Task: estimate the DFT-r2SCAN result for trigonal lithium potassium sulfate.
Answer: energy of formation -2.05 eV/atom

Task: estimate the DFT-r2SCAN result for Ca2InAl (P4/mmm).
Answer: energy of formation -0.39 eV/atom

Q: What does r2SCAN+U give for Ba2NbMoO6 (Fm-3m)?
A: The energy of formation is -3.04 eV/atom.

Task: estimate the DFT-r2SCAN result for PrC6N9 (Cmcm).
Answer: energy of formation -0.03 eV/atom

Q: What does r2SCAN+rVV10 give for antiperovskite Sr3SbN?
A: The energy of formation is -1.17 eV/atom.

Q: What does r2SCAN+rVV10 give for C14H17N3S (P-1)?
A: The energy of formation is -0.04 eV/atom.

Task: estimate the DFT-r2SCAN result for YMn4Al8 (I4/mmm).
Answer: energy of formation -0.37 eV/atom

Q: What does DFT-r2SCAN give for Rb2Pd3S4 (Fddd)?
A: The energy of formation is -0.86 eV/atom.

Task: estimate the DFT-r2SCAN result for Sc2Ni9Cu (P4/mmm).
Answer: energy of formation -0.21 eV/atom

Task: estimate the DFT-r2SCAN result for Ti6ZnBi (P-6m2).
Answer: energy of formation -0.10 eV/atom

Task: estimate the r2SCAN+U result for Pb2MnUO6 (C2/m).
Answer: energy of formation -2.23 eV/atom

Q: What does DFT-r2SCAN give for Sr2Pt4Al3Ge (P-4m2)?
A: The energy of formation is -1.01 eV/atom.

Q: What does r2SCAN+rVV10 give for Fr6I5Br (C2/m)?
A: The energy of formation is -1.73 eV/atom.

Q: What does DFT-r2SCAN give for CaPt2Zn3 (Cmcm)?
A: The energy of formation is -0.67 eV/atom.

Q: What does DFT-r2SCAN give for Mg4NiCu (P4/mcc)?
A: The energy of formation is -0.10 eV/atom.

Task: estimate the r2SCAN+U+rVV10 result for MnNbCl6 (C2/c).
Answer: energy of formation -1.53 eV/atom

Task: estimate the r2SCAN+rVV10 result for Ba6SnO2 (C2/m).
Answer: energy of formation -1.45 eV/atom

Task: estimate the r2SCAN+U result for Cu5Zn4Te3O18 (C2/c).
Answer: energy of formation -1.21 eV/atom

Task: estimate the r2SCAN+rVV10 result for InPo (P6_3/mmc).
Answer: energy of formation -0.29 eV/atom

Task: estimate the DFT-r2SCAN result for Sr2CuO2Se (P4/mmm).
Answer: energy of formation -2.08 eV/atom

Q: What does DFT-r2SCAN give for Ni3In (I4/mmm)?
A: The energy of formation is -0.02 eV/atom.
Experiment gives Ni3In (P63/mmc) a formation enthalpy of -47.1 kJ/mol (at 298 K).

Task: estimate the r2SCAN+rVV10 result for C14H14N4O6 (P-1).
Answer: energy of formation -0.14 eV/atom

Q: What does r2SCAN+rVV10 give for C6H15N3O7 (P2_1)?
A: The energy of formation is -0.54 eV/atom.

Task: estimate the DFT-r2SCAN result for Bi4Cu3V2O14 (P-1).
Answer: energy of formation -1.59 eV/atom